1. W4AlSe8 in F-43m, Br_Se center (4-fold site), 1 in 16: MACE-MPA-0 (machine-learned potential) energy of substitution 0.89 eV
2. ZrPtIn5 in P4/mmm, Ag_In center (11-fold site), 1 in 20: PBEsol N(E) within ~0.4 eV of EF 0.425 states/eV per atom
3. CaCdV2O7 in C2: LDA atomic volume 13.9 Å³/atom
4. Ir3Sn4 in R-3m, (10-11) surface, 10.7 Å film: rev-vdW-DF2 work function 4.50 eV
5. LaCo4B4 in P42/n, (001) surface, 7.5 Å film: LDA theoretical bandgap energy 0.00 eV
6. SrCrMn2F8 in Cmmm: r2SCAN (remark: not the ground state) electron band mass 0.58 m0
7. HfTiS4 in P-1: rVV10 atomic volume 21.2 Å³/atom
8. NiAs-type IrSn in P63/mmc: optB88-vdW N(E) within ~0.4 eV of EF 0.429 states/eV per atom
9. CsLiI2 in P4/nmm, (001) surface, 10.5 Å film: r2SCAN+rVV10 (remark: doubtful: it includes the strain energy of another functional's geometry) surface energy 0.12 J/m²
10. Pd7Ag6 in R-3m, (10-11) surface, 8.8 Å film: HSE06 work function 4.49 eV
11. SrCuGe in I41md, (110) surface, 4.6 Å film: r2SCAN N(E) within ~0.2 eV of EF 0.423 states/eV per atom
12. Ta3C2 in R-3c: HSE03 theoretical bandgap energy 0.00 eV
13. CsK4CuO2Se in P4/mmm, As_O center, 1 in 8: r2SCAN a-axis lattice constant 5.377 Å, cell parameter along the c axis 9.623 Å, average nearest-neighbor distance at the doped site 2.135 Å, relative change in volume per atom 6.217 %
14. BaSe2S in P-421m: PBEsol Hill-averaged shear modulus GH 20.88 GPa, isotropic Young's modulus in the Voigt–Reuss–Hill (VRH) scheme 52.49 GPa, elastic stiffness constant C11 53.75 GPa, elastic stiffness constant C12 34.15 GPa, elastic stiffness constant C13 22.96 GPa
15. Ta7GeCo4 in Cm, middle pair: r2SCAN E_int of the pair (< 0 for attraction) -0.268 eV
16. CsCl-type CsAu in Pm-3m, Hg substituting for Au, 1 in 16: r2SCAN theoretical maximum gap around the Fermi energy 1.314 eV, theoretical gap between the highest occupied and lowest unoccupied levels 0.000 eV; vs measured: undoped CsAu (Pm-3m): optical gap 2.6 eV (optical absorption)
17. SnGe11 in R3, Si substituting for Sn, 1 in 4: r2SCAN N(E) within ~0.4 eV of EF 0.035 states/eV per atom
18. Cu4SnPb7 in P-43m: PET-OMat-S (machine-learned potential) transverse acoustic velocity vT in polycrystalline form 1.117 km s⁻¹, Debye temperature from elastic constants 127.4 K
19. HfTiAuCu in P4mm, Co_Cu center, 25% Co: r2SCAN a-axis lattice constant 3.290 Å, cell parameter along the c axis 6.138 Å, avg. dopant–NN distance (9 neighbors) 2.755 Å, relative change in volume per atom -0.656 %
20. Rb2AgCl7 in C2/m: r2SCAN+D3(BJ)-ATM theoretical Eg^dir 0.929 eV
21. Sn3PtS7Se in Cm, In_Sn center (next to 6 S), 1 in 6: HSE12s (remark: doubtful: the moment doesn't fit the electron count, so bands are partly filled on this k-mesh) theoretical maximum gap around the Fermi energy 1.398 eV, theoretical gap between the highest occupied and lowest unoccupied levels 0.000 eV, total magnetic moment per cell 0.750 μB, largest local magnetic moment (spin contribution) 0.195 μB
22. Mg14InBi in P-6m2, V_Mg⁰ center (next to 1 Bi, 1 In and 10 Mg), 48-atom cell: v2-sregTM (remark: doubtful) N(E) within ~0.4 eV of EF 0.413 states/eV per atom
23. Zr2TiPd3GeSi2 in Imm2: PBEsol atomic volume 17.9 Å³/atom
24. Ba5Nb4O15 in P-3m1, Sn_Nb center (6-fold site), 1 in 4: r2SCAN total magnetic moment per cell 1.001 μB, largest local magnetic moment (spin contribution) 0.169 μB